NiPdZr4 in I422 by mBEEF → computed electronic band gap 0.00 eV
AgNCO in Cmcm, at p = 8 GPa by vdW-DF-cx → computed electronic band gap 1.35 eV; vs expt.: AgNCO (Cmcm) at ambient pressure: optical gap 4.0 eV (optical)
Zr5S2Se4Te4 in P3m1 by HSE06+D3(BJ) → computed electronic band gap 0.00 eV
Hf2SnPb3O9 in P4/mmm, at p = 1.5 GPa by HSE06@PBE → computed electronic band gap 3.61 eV
AlIn2N3 in P3m1, +1.5% strain along the [0001] axis, no transverse cell relaxation by DFT (r2SCAN) → computed electronic band gap 0.60 eV
nitronium nitrate (N2O5) in P63/mmc by rev-vdW-DF2 → computed electronic band gap 0.92 eV
TiMoTaSe6 in P3m1 by optB88-vdW → computed electronic band gap 0.00 eV
CsScS2 in P63/mmc by hybrid DFT (HSE06) → computed electronic band gap 2.66 eV
RbK2Cu3P2 in R-3m, +0.75% uniaxial strain along [11-20] by PBE0 → computed electronic band gap 2.81 eV
C5H8Se3 in C2/c by DD-r2SCANH → computed electronic band gap 3.95 eV
ordered Zr0.25Ti0.75Se2 in R-3m by HSEsol → computed electronic band gap 0.00 eV
NiLuP2 in P4/nmm by DFT (PBEsol) → computed electronic band gap 0.00 eV
Pt3TaSe8 in C2/m, uniaxial strain ∥ [001]: +0.8% by r2SCAN+D3(BJ) → computed electronic band gap 0.00 eV
vacancy-ordered double perovskite PtCs2Cl6, +1.6% strain along the [110] axis, no transverse cell relaxation by hybrid DFT (HSE06) → computed electronic band gap 3.47 eV; vs expt.: unstrained PtCs2Cl6 (Fm-3m): optical gap 2.16 eV (powder)
AuNi2Hf2 in P4/mbm, -1% biaxial strain parallel to (100) by hybrid DFT (HSE06) → computed electronic band gap 0.00 eV
Y4CNS2 in P2/m, -0.8% biaxial strain in the (001) plane by hybrid DFT (HSE06) → computed electronic band gap 0.00 eV